Task: estimate the AFQMC on the volume (with the RPA's size correction) result for Bi2Mg2Sr (space group P-3m1, No. 164).
Answer: B0 (AFQMC) 40 GPa, equilibrium volume V0 from auxiliary-field QMC 31.33 Å³ per atom and relative change in cell volume on going from DFT to auxiliary-field QMC -1.0 %

Task: estimate the AFQMC on the volume (with the RPA's size correction) result for AgLi3Se2 (space group Ibam, No. 72).
Answer: B0 (AFQMC) 34.6 GPa, equilibrium volume V0 from auxiliary-field QMC 19.54 Å³ per atom and relative change in cell volume on going from DFT to auxiliary-field QMC -1.1 %

Q: What does AFQMC on the volume (with the RPA's size correction) give for inverse spinel zinc orthostannate (space group Imma, No. 74)?
A: The B0 (AFQMC) is 165.5 GPa, the equilibrium volume V0 from auxiliary-field QMC is 11.63 Å³ per atom and the relative change in cell volume on going from DFT to auxiliary-field QMC is 0.4 %.
When Zn2SnO4 (inverse cubic spinel, Fd-3m) is measured, the bulk modulus is 150 GPa (300 K, high-pressure synchrotron powder XRD).

Task: estimate the AFQMC on the volume (with the RPA's size correction) result for Be2BaP2 (space group I4/mmm, No. 139).
Answer: B0 (AFQMC) 76.6 GPa, equilibrium volume V0 from auxiliary-field QMC 17.86 Å³ per atom and relative change in cell volume on going from DFT to auxiliary-field QMC -1.3 %